Calculated properties

crystal, symmetry, lab value, theory, result
cristobalite-type BPO₄, I4̄, volume = 10.38 Å³/atom (diffraction), r²SCAN, atomic volume 10.5 A^3/atom
HfMo2O8, P-3m1, -, r²SCAN, electronic part of the relative permittivity at the r²SCAN level 3.53
Fe₄W₂O₉, Cc, -, r²SCAN+U, atomic volume 11.3 A^3/atom
CoRh₅V₆O₂₄, P1, -, r²SCAN+U, atomic volume 10.3 A^3/atom